Simulation summary

Within r2SCAN+rVV10, Zn2VO4 in P4122 (remark: the magnetic order is undecided) is found to have a largest atomic moment of 0.80 μB, a magnetisation of 0.16 T and a lead of parallel spins over the best other order of 0.0 meV per magnetic atom. orthorhombic Ca$_2$NiAlO$_5$ in #46 was studied in r2SCAN, where its largest atomic moment equals 1.01 μB, its magnetisation equals 0.11 T, its size of the spin polarisation at Fermi level equals 100 % and its lead of parallel spins over the best other order equals 14 meV per magnetic atom. Within r2SCAN, tetragonal Mn$_3$Pd$_{12}$Cd in #123 (remark: the magnetic order is undecided) is found to have a largest atomic moment of 4.19 μB, a magnetisation of 0.00 T, a size of the spin polarisation at Fermi level of 0.00 % and a lead of parallel spins over the best other order of -5 meV per magnetic atom. Within HSE06, monoclinic Sr$_4$V$_4$O$_{11}$ in #6 is found to have a largest atomic moment of 1.43 μB, a magnetisation of 0.00 T and a lead of parallel spins over the best other order of -14 meV per magnetic atom. orthorhombic Pr$_4$FeSn$_8$ in #25 was studied in r2SCAN (remark: 4f moments left out), where its largest atomic moment equals 2.60 μB, its magnetisation equals 0.00 T, its size of the spin polarisation at Fermi level equals 0.00 % and its lead of parallel spins over the best other order equals -58 meV per magnetic atom. hexagonal CaRu$_3$B$_2$ in #191 was studied in r2SCAN (remark: the magnetic order is undecided), where its largest atomic moment equals 0.48 μB, its magnetisation equals 0.25 T, its size of the spin polarisation at Fermi level equals 50 % and its lead of parallel spins over the best other order equals 2 meV per magnetic atom. triclinic Fe$_{11}$O$_{12}$ in #2 was studied in HSE06, where its largest atomic moment equals 3.74 μB, its magnetisation equals 0.30 T and its lead of parallel spins over the best other order equals -38 meV per magnetic atom. Within r2SCAN, Sc3Co8Sn in P3m1 is found to have a largest atomic moment of 1.84 μB, a magnetisation of 0.79 T, a size of the spin polarisation at Fermi level of 68 % and a lead of parallel spins over the best other order of 29 meV per magnetic atom. Within r2SCAN+U+rVV10, tavorite-type LiV(PO$_4$)F (remark: the magnetic order is undecided) is found to have a largest atomic moment of 1.55 μB, a magnetisation of 0.27 T and a lead of parallel spins over the best other order of 0.0 meV per magnetic atom. Within r2SCAN, monoclinic La$_4$IrO$_7$ in #12 (remark: the magnetic order is undecided) is found to have a largest atomic moment of 0.17 μB, a magnetisation of 0.02 T, a size of the spin polarisation at Fermi level of 26 % and a lead of parallel spins over the best other order of 0.0 meV per magnetic atom. orthorhombic MgCoZn in #74 was studied in r2SCAN, where its largest atomic moment equals 1.53 μB, its magnetisation equals 0.00 T, its size of the spin polarisation at Fermi level equals 0.00 % and its lead of parallel spins over the best other order equals -5 meV per magnetic atom. Within r2SCAN, half-Heusler TiFeSb is found to have a largest atomic moment of 2.06 μB, a magnetisation of 0.21 T and a size of the spin polarisation at Fermi level of 85 %. Within r2SCAN, tetragonal LuMn$_2$Ge$_2$ in #139 is found to have a largest atomic moment of 3.37 μB, a magnetisation of 0.00 T, a size of the spin polarisation at Fermi level of 0.00 % and a lead of parallel spins over the best other order of -35 meV per magnetic atom. Experiment gives it an ordered moment of 2.32 μB (polycrystal, for Mn, 2 K, neutron powder diffraction). Within r2SCAN, antiperovskite Mn$_3$PdN is found to have a largest atomic moment of 3.32 μB, a magnetisation of 0.00 T, a size of the spin polarisation at Fermi level of 0.00 % and a lead of parallel spins over the best other order of -104 meV per magnetic atom. güggenite (Cu$_2$MgO$_3$) was studied in r2SCAN+U+rVV10, where its largest atomic moment equals 0.64 μB, its magnetisation equals 0.00 T and its lead of parallel spins over the best other order equals -86 meV per magnetic atom. Measurements on Cu2MgO3 (Pmmn) find an ordered moment of 0.32 μB (for Cu, very low temperature). orthorhombic Ti$_6$MoCo$_5$ in #71 was studied in r2SCAN, where its largest atomic moment equals 1.35 μB, its magnetisation equals 0.22 T, its size of the spin polarisation at Fermi level equals 60 % and its lead of parallel spins over the best other order equals 47 meV per magnetic atom. rhombohedral Sr$_2$NiRh in #160 was studied in r2SCAN (remark: the magnetic order is undecided), where its largest atomic moment equals 0.18 μB, its magnetisation equals 0.00 T, its size of the spin polarisation at Fermi level equals 0.00 % and its lead of parallel spins over the best other order equals 0.0 meV per magnetic atom. cubic ordered CoGa$_{0.5}$Al$_{0.5}$ in #225 was studied in r2SCAN, where its largest atomic moment equals 0.70 μB, its magnetisation equals 0.00 T, its size of the spin polarisation at Fermi level equals 0.00 % and its lead of parallel spins over the best other order equals -33 meV per magnetic atom. Within r2SCAN, orthorhombic LaCo$_2$Ga$_5$ in #71 (remark: the magnetic order is undecided) is found to have a largest atomic moment of 0.32 μB, a magnetisation of 0.00 T, a size of the spin polarisation at Fermi level of 0.00 % and a lead of parallel spins over the best other order of -1 meV per magnetic atom. Within r2SCAN+U, tetragonal Y$_2$Mo$_2$O$_7$ in #88 is found to have a largest atomic moment of 1.15 μB, a magnetisation of 0.34 T and a lead of parallel spins over the best other order of 9.6 meV per magnetic atom. Within r2SCAN, C15 TiCo$_2$ is found to have a largest atomic moment of 1.54 μB, a magnetisation of 0.641 T and a size of the spin polarisation at Fermi level of 18 %. rhombohedral Gd$_3$InO$_6$ in #148 was studied in HSE06, where its largest atomic moment equals 6.86 μB, its magnetisation equals 0.00 T and its lead of parallel spins over the best other order equals -2 meV per magnetic atom. Within r2SCAN, tetragonal Ti$_5$Fe$_3$ in #123 (remark: the magnetic order is undecided) is found to have a largest atomic moment of 0.64 μB, a magnetisation of 0.04 T, a size of the spin polarisation at Fermi level of 9.2 % and a lead of parallel spins over the best other order of 1 meV per magnetic atom. Within r2SCAN+rVV10, tetragonal BeFeTe$_2$ in #115 is found to have a largest atomic moment of 3.22 μB, a magnetisation of 0.00 T and a lead of parallel spins over the best other order of -298 meV per magnetic atom. Within r2SCAN, Fe5Co4Ge in C2/m is found to have a largest atomic moment of 3.04 μB, a magnetisation of 2.08 T, a size of the spin polarisation at Fermi level of 4 % and a lead of parallel spins over the best other order of 142 meV per magnetic atom. Within r2SCAN, tetragonal Fe$_3$Co$_4$Si in #139 is found to have a largest atomic moment of 3.13 μB, a magnetisation of 2.04 T, a size of the spin polarisation at Fermi level of 27 % and a lead of parallel spins over the best other order of 201 meV per magnetic atom. Within r2SCAN, orthorhombic Mn$_7$C$_3$ in #62 is found to have a largest atomic moment of 3.10 μB, a magnetisation of 0.00 T and a size of the spin polarisation at Fermi level of 0.00 %. Within r2SCAN, Heusler Co$_2$TiAl in #225 is found to have a largest atomic moment of 1.11 μB, a magnetisation of 0.00 T, a size of the spin polarisation at Fermi level of 0.00 % and a lead of parallel spins over the best other order of -23 meV per magnetic atom. As measured, it has an ordered moment of 0.35 μB (for Co) and a saturation moment per atom of 0.175 μB (L2_1). cubic LiMnGe in #216 was studied in r2SCAN, where its largest atomic moment equals 4.05 μB, its magnetisation equals 0.87 T, its size of the spin polarisation at Fermi level equals 100 % and its lead of parallel spins over the best other order equals 185 meV per magnetic atom. tetragonal Sc$_2$FeIr$_5$B$_2$ in #127 was studied in r2SCAN, where its largest atomic moment equals 3.40 μB, its magnetisation equals 0.40 T, its size of the spin polarisation at Fermi level equals 29 % and its lead of parallel spins over the best other order equals 11 meV per magnetic atom. monoclinic NiCrO$_4$ in #13 was studied in HSE06, where its largest atomic moment equals 1.65 μB, its magnetisation equals 0.00 T and its lead of parallel spins over the best other order equals -15 meV per magnetic atom. SrPt2O6 in P-31m was studied in r2SCAN, where its largest atomic moment equals 0.32 μB, its magnetisation equals 0.00 T, its size of the spin polarisation at Fermi level equals 0.00 % and its lead of parallel spins over the best other order equals -4 meV per magnetic atom.